[LDA] ordered AlP₀.₅Sb₀.₅ [P3m1, #156], ε_[112̄0] = -1.5%, uniaxial: lowest q = 0 optical phonon frequency ν_opt (minus sign if imaginary) = 63.47 cm^-1
[LDA] ZrNb₃Si₄ [Pmm2, #25]: DOS within ~0.2 eV of EF = 0.493 states/eV per atom
[MACE-MPA-0 (machine-learned potential)] GeSiO4 [C2221], +1% biaxial strain in the (010) plane, other dimensions held: ΔE vs. the undeformed cell = 0.424 meV/atom, average in-plane normal stress (+ tensile, − compressive) = 0.436 GPa
[r²SCAN] FeNiMn4O8 [P1]: maximum local spin moment = 4.320 Bohr magnetons
[GFN1-xTB (tight binding)] CSi7 [I-42m]: ΘD (elastic) = 617.0 K
[LDA (VWN)] MoSTe [R3m, #160], (0001) biaxial strain, ε = +2.4%: calculated direct band gap = 1.215 eV
[HSE06] CuI, 2D form: calculated band gap = 3.38 eV
[PBEsol] GeHfO₄ [Cmmm, #65]: me* = 0.33 m₀
[SCC-DFTB (tight binding)] Si: Hill shear modulus = 61.96 GPa, Hill Young's modulus EH = 153.5 GPa, C11 = 158.5 GPa, C12 = 67.41 GPa, C44 = 76.16 GPa; vs experiment: shear modulus = 66.2 GPa, Young's modulus = 162 GPa, C11 = 165.8 GPa (diamond cubic, single crystal, 298 K, p-type, 410 ohm cm), C12 = 63.9 GPa (cubic, single crystal, 298 K), C44 = 79.2 GPa (cubic, single crystal, 298 K)
[PBEsol] Mg [R3̄m, #166]: bulk modulus = 38 GPa; vs experiment: Mg (P63/mmc): bulk modulus = 36.9 GPa
[rev-vdW-DF2] FeNiI₄ [C2/m, #12]: E_form = -0.38 eV/atom
[PET-MAD-S 1.6+D3(BJ) (machine-learned potential)] Zn₄SSeTe₂ [Amm2, #38]: E_form = -0.71 eV/atom
[r²SCAN] Sr₃CdCrO₆ [R3̄c, #167]: net magnetic moment μ = 0.00 μB per atom
[r2SCAN+D3(BJ)] NaBiS₂ [R3̄m, #166], (0001) biaxial strain, ε = -0.8%: calculated band gap = 1.86 eV; vs experiment: NaBiS2 (alloy, Fm-3m): band gap = 1.4 eV (nanostructure, optical absorption)
[r²SCAN] WP [P6₃/mmc, #194], optimized at 2.5 GPa, initially NiAs-type (remark: doubtful: it includes the strain energy of another functional's geometry): enthalpy per atom referenced to the WC-type polymorph = 73.06 meV/atom
[LDA] ZrSn₃C₄ [P4̄3m, #215], ε_[001] = +1%, uniaxial (remark: doubtful): reciprocal of the direction-averaged inverse hole effective mass = 0.705 m₀
[PBE] olivine-type Mg₂SnS₄, ε_[010] = +2.4%, uniaxial: calculated direct band gap = 2.070 eV; vs experiment: unstrained Mg2SnS4 (orthorhombic, Pnma): band gap = 2.05 eV (approximate)
[PBE] LiPt₂CuO₆ [R32, #155] (remark: doubtful): DOS within ~0.2 eV of EF = 0.625 states/eV per atom, maximum local spin moment = 0.429 Bohr magnetons
[r²SCAN] Na2Hf3Cl8 [R3m], +3% biaxial strain in the (11-20) plane (remark: doubtful): reciprocal of the direction-averaged inverse hole effective mass = 2.028 m₀, ΔE vs. the undeformed cell = 7.902 meV/atom
[PBEsol] PbSnS₂ [Imma, #74]: E_form = -0.51 eV/atom
[PBEsol] matlockite-type BaFI: ρ_calc = 5.652 g/cm³, average nearest-neighbour interatomic distance = 2.957 Å, a-axis length = 4.596 Å, unit cell dimension c = 7.879 Å, mean bond length between the I site and its 9 nearest neighbours = 3.593 Å; vs experiment: a = 4.66, c = 7.95 Å (E0_1 type); BaFI (P4/nmm): density = 5.45 g/cm³ (Eu-doped)
[HSE06] ScGe₂SbTe₅ [P3m1, #156]: calculated direct band gap = 0.689 eV
[PBEsol] Ge2SeTe [Cm] (remark: doubtful): reciprocal of the direction-averaged inverse hole effective mass = 0.083 m₀
[PBEsol] rock-salt AgF [Fm3̄m, #225]: a-axis length = 4.888 Å, ρ_calc = 7.216 g/cm³, average nearest-neighbour interatomic distance = 2.444 Å; vs experiment: a = 4.92 Å (cF8), density = 7.076 g/cm³ (293 K)